r²SCAN run on Hf2N (Pnnm), (010) face, 13.6 Å thick finished: theoretical band gap = 0.00 eV
HSE06+D3 run on ordered In0.5Ga0.5S0.5Se0.5 (P3m1), freestanding sheet, 1-layer finished: theoretical band gap = 2.29 eV
LDA run on Ca2CdAsSb (Cmc21) finished: theoretical band gap = 0.74 eV
HSE06 run on InAuAs2 (C2/m) finished: theoretical band gap = 0.00 eV
LAK run on Ta (Im-3m) finished: theoretical band gap = 0.00 eV; vs measured: band gap 0 eV (a metal, no gap)
HSE06 run on ordered LaP0.5As0.5 (R-3m), (11-20) face, 6.4 Å thick finished: theoretical band gap = 0.00 eV
LC-ωPBE run on MgGeSbAs (I212121) finished: theoretical band gap = 5.05 eV
PBEsol+U run on AmOCl (P4/nmm), (100) face, 5.9 Å thick finished: theoretical band gap = 1.19 eV
PBEsol run on Ba2SrCl6 (Immm) finished: theoretical band gap = 5.39 eV
HSEsol run on RhPd8 (I4/mmm) finished: theoretical band gap = 0.00 eV
mBJ run on ordered CsCaAs0.25P0.25Sb0.5 (I4mm) finished: theoretical band gap = 2.47 eV
HSE06 run on BaMgZn2Ga2 (P-3m1), (11-20) face, 6.6 Å thick finished: theoretical band gap = 0.00 eV